First-principles data

## Rb4BeP2 (R-3m)
r2SCAN+rVV10 results
atomic volume: 35 Å³/atom

## RbPtSb (P2_1/c)
r2SCAN+rVV10 results
atomic volume: 31 Å³/atom

## Sr2ZnH6 (Fm-3m)
r2SCAN+rVV10 results
atomic volume: 12 Å³/atom

## Pt3Ga5Si (P3m1)
r2SCAN results
atomic volume: 17 Å³/atom

## MgPt2Al (P4/mmm)
r2SCAN results
atomic volume: 15 Å³/atom

## K2Li4Cu9Si5 (P4/nmm)
r2SCAN results
atomic volume: 17 Å³/atom

## LiCa2BiSe4 (Pm)
r2SCAN+rVV10 results
atomic volume: 25 Å³/atom

## MgHgAsO4 (P-1)
r2SCAN+rVV10 results
atomic volume: 14 Å³/atom

## YHSe (P-6m2)
r2SCAN results
atomic volume: 17 Å³/atom

## BiAsO4 (I4_1/a)
r2SCAN+D4 results
atomic volume: 13 Å³/atom
experiment: volume 12.58 Å³/atom (diffraction)

## Li2WO3(TeO3) (P3)
r2SCAN+rVV10 results
atomic volume: 11 Å³/atom
experiment: Li2WO3(TeO3) (P21/c): volume 12.21 Å³/atom (293 K, diffraction)

## Mg5HgGa3Al (R3m)
r2SCAN results
atomic volume: 19 Å³/atom